formula & space group & case & method & remark & result & experiment \\
\hline
Nb$_{2}$Pd & I4/mcm, No. 140 & - & optB86b-vdW & - & theoretical band gap 0.00 eV & - \\
SrPbF6 & R-3 & on the lattice of SrSnF6 & SevenNet-l3i5 (machine-learned potential) & without LO-TO splitting & highest zone-center phonon frequency 496 cm⁻¹ & - \\
alpha-cesium lead trichloride & - & - & M06-SX & - & volume 36.7 Å³ per atom & volume 35.22 Å³/atom (diffraction) \\
HfSi$_{5}$Mo$_{2}$Ru$_{4}$ & I4/mmm, No. 139 & - & HSE06 & - & formation energy -0.60 eV per atom & - \\
MgHgSe$_{2}$ & P$\bar{4}$m2, No. 115 & +3.6% biaxial strain parallel to (001), zero out-of-plane strain & HSE06 & - & lowest optical phonon at the zone centre (negative if imaginary) 47.42 cm⁻¹ & - \\
Zn2GeSeS3 & Cm & - & PBEsol+D3 & doubtful & mean electron effective mass 0.27 electron masses & - \\
BiSbAlS$_{4}$Br & Cm, No. 8 & (001) in-plane biaxial strain of -1.6% & r²SCAN+D3(BJ) & - & volume 23.1 Å³ per atom & - \\
Ag$_{2}$Al$_{2}$S$_{3}$Te & C2, No. 5 & - & WC & - & volume 22.7 Å³ per atom & - \\
AuAg & P$\bar{6}$m2, No. 187 & - & PET-OMAD-S (machine-learned potential) & - & volume 20.7 Å³ per atom & - \\
InGa$_{3}$TiSb$_{5}$ & R3m, No. 160 & - & PBEsol & - & volume 30.1 Å³ per atom & - \\
SrH$_{2}$SnO$_{2}$BrCl & Cm, No. 8 & - & PBEsol & doubtful: two programs disagree under PBEsol & hole mass (harmonic mean over directions) 1.726 m_e & - \\
MgGa$_{2}$Te$_{4}$ & R$\bar{3}$m, No. 166 & - & rVV10 & doubtful: differences from other cells or methods may come from unequal k-meshes, smearings or other settings; without LO-TO splitting & highest zone-center phonon frequency 236 cm⁻¹ & - \\
Au$_{2}$Sb & Fm$\bar{3}$m, No. 225 & - & MACE-MPA-0 (machine-learned potential) & - & formation energy 0.03 eV per atom & - \\
NbAs (niobium monoarsenide) & I4$_{1}$md, No. 109 & [100], [001] shear strain component = +1.8% & LDA & - & theoretical band gap 0.00 eV & unstrained NbAs (I41md): band gap 0 eV (a metal, no gap) \\
NaTaOCl$_{4}$ & C2, No. 5 & (100) in-plane biaxial strain of -0.8% & MACE-MPA-0+D3(BJ) (machine-learned potential) & - & volume 22.5 Å³ per atom & - \\
CuSiSO$_{2}$ & Pmc2$_{1}$, No. 26 & at 2 GPa & rVV10 & - & volume 14.0 Å³ per atom & - \\